Computed values

At the HSE06 hybrid DFT level, CsHg2ScCl6 in I-4m2 shows a calculated least direct gap of 2.80 eV.
According to HSE06 hybrid DFT, GeBrCl4 in P-3 has a calculated least direct gap of 2.66 eV.
At the HSE06 hybrid DFT level, Ag3AuSe2 in Cmme shows a calculated least direct gap of 1.58 eV, a density of 6.76 g/cm³ and an energy above competing phases of 11 meV/atom. As measured, Ag3AuSe2 (I4132) has a band gap of 0.9 eV (powder, diffuse reflectance). As measured, Ag3AuSe2 (fischesserite, I4132) has a density of 9.05 g/cm³ (calculated from X-ray cell).
At the r2SCAN+rVV10 level, Ga(NH2)F2 in C2/m shows a calculated least direct gap of 5.45 eV.
At the HSE06 hybrid DFT level, NaAgTe in Pnma shows a calculated least direct gap of 1.20 eV.
At the r2SCAN meta-GGA level, Na5Ge(PO4)3 in R32 shows a calculated least direct gap of 5.23 eV.
According to HSE06 hybrid DFT, LaAg2GaS4 in I-42m has a calculated least direct gap of 1.48 eV, a density of 5.27 g/cm³ and an energy above competing phases of 69 meV/atom.
According to r2SCAN+U, FeHF4 in Imma has a calculated least direct gap of 3.75 eV.